{"formula": "calcium nitride fluoride (Ca₂NF)", "sg": "I4₁/amd", "xc": "r2SCAN+rVV10", "heat of formation [eV/atom]": -2.3}
{"formula": "potassium sodium ruthenium arsenide (KNaRu₃As₃)", "sg": "P4mm", "xc": "PBEsol", "net magnetic moment μ [μ_B/atom]": 0.0}
{"formula": "scheelite-type calcium molybdenum oxide", "sg": "I4₁/a", "xc": "HSE06", "calculated energy gap [eV]": 4.9, "expt.": "band gap 4.76 eV (single crystal, optical absorption edge)"}
{"formula": "C-face 3C-SiC(111) with mixed H/N/OH termination (1/3 ML each)", "xc": "VASP (PBE)", "energy of grafting [eV per site]": 0.0587, "ionization potential [eV]": 5.28, "χ [eV]": 3.93}
{"formula": "(110) cubic rhenium(VI) oxide surface", "xc": "r2SCAN", "electron work function [eV]": 6.4, "expt.": "ReO3 (Pm-3m): work function 6.75 eV (polycrystalline thin film)"}
{"formula": "barium copper nitride (BaCuN)", "sg": "I4/mmm", "xc": "r2SCAN+rVV10", "heat of formation [eV/atom]": -0.5}
{"formula": "cesium lead chloride (Cs₄PbCl₆)", "sg": "R-3c", "xc": "r2SCAN+rVV10", "calculated energy gap [eV]": 4.5, "expt.": "optical gap 4.32 eV (polycrystal, optical absorption)"}
{"formula": "GaP with a thickness of 0.7 µm and a doping concentration of 5 × 10¹⁵ cm⁻³", "xc": "PBEsol", "ΔEf relative to the binaries [meV atom⁻¹]": 0.0}
{"formula": "TbZrNi2Bi2", "sg": "P-4m2", "xc": "r2SCAN", "ρ [g/cm^3]": 10.24, "formation energy with respect to competing phases [meV atom⁻¹]": 81, "DOS(EF) [per eV per atom]": 0.41}
{"formula": "titanium tantalum boride (TiTa₃B₄)", "sg": "Amm2", "xc": "r2SCAN", "heat of formation [eV/atom]": -0.9}
{"formula": "zirconium pyroarsenate (ZrAs₂O₇)", "sg": "P2₁/c", "xc": "r2SCAN", "ρ [g/cm^3]": 3.66, "formation energy with respect to competing phases [meV atom⁻¹]": -30, "cohesive energy (E_coh) [eV/atom]": 5.18}
{"formula": "beryllium-doped GaAs with a dopant concentration of 10^19.3 cm⁻³, annealed at 550 °C after growth at 1000 °C, an anion share of 0.57 and a hydrogen partial pressure of 10^−1 bar", "xc": "VASP (PBEsol with hybrid band edges)", "base-10 logarithm of the hole concentration per cm³": 19.30, "base-10 logarithm of the compensating charge per cubic centimeter": 16.67, "solute supersaturation Δμ [eV]": -0.563}
{"formula": "Al₄O₄Si", "sg": "Cmc2₁", "xc": "r2SCAN", "volume per atom [Å³ per atom]": 15}
{"formula": "Re3Se4Cl", "sg": "P-1", "xc": "r2SCAN+rVV10", "net magnetic moment μ [μ_B/atom]": 0.0}
{"formula": "55 nm of Si with 3×10²⁰ cm⁻³ P on 5×10¹⁸ cm⁻³ B, after 10 s at 1080 °C with 5 times the interstitials", "xc": "Our DFT code (PBEsol)", "resistance per square [Ω/sq]": 71.8, "active dopant concentration at the surface [10¹⁹ cm⁻³]": 18.7}
{"formula": "lanthanum platinum germanide (La₂PtGe)", "sg": "R-3m", "xc": "r2SCAN", "ρ [g/cm^3]": 7.85, "formation energy with respect to competing phases [meV atom⁻¹]": 137, "cohesive energy (E_coh) [eV/atom]": 5.35, "DOS(EF) [per eV per atom]": 0.19}
{"formula": "MgIrP", "sg": "Pnma", "case": "(112) surface", "xc": "PET-MAD (on structures that it relaxed, not DFT)", "Ea(H₂O(g) dissociative adsorption, MLIP//MLIP) [eV]": 0.00, "MLIP activation barrier Ea for dissociation of adsorbed H₂O at MLIP-optimized geometries [eV]": 0.53}
{"formula": "BaRhIn3", "sg": "Pm-3m", "xc": "r2SCAN", "volume per atom [Å³ per atom]": 28}
{"formula": "Zn2P2O7", "sg": "P21/c", "xc": "r2SCAN", "volume per atom [Å³ per atom]": 11, "expt.": "Zn2P2O7 (C2/c): volume 11.02 Å³/atom (350 K, diffraction)"}
{"formula": "rock-salt lead(II) telluride", "sg": "Fm-3m", "xc": "r2SCAN", "heat of formation [eV/atom]": -0.5, "expt.": "formation enthalpy -70.6 kJ/mol, or -0.366 eV per atom (at 298 K)"}
{"formula": "lanthanum dihydride (LaH₂)", "sg": "P3m1", "xc": "r2SCAN+rVV10", "net magnetic moment μ [μ_B/atom]": 0.1}
{"formula": "lithium tantalum nitride (LiTaN₂)", "sg": "R-3m", "xc": "r2SCAN", "ρ [g/cm^3]": 8.61, "cohesive energy (E_coh) [eV/atom]": 6.01}
{"formula": "CdI", "sg": "P-3m1", "xc": "HSE06", "calculated energy gap [eV]": 2.5}
{"formula": "lead magnesium fluoride (PbMgF₆)", "sg": "R-3", "xc": "r2SCAN+rVV10", "remark": "or more", "energy separation to the next conduction band at the CBM [eV]": 5.00, "closest approach in energy of the next band to the lowest conduction band in the vicinity of the CBM [eV]": 5.00}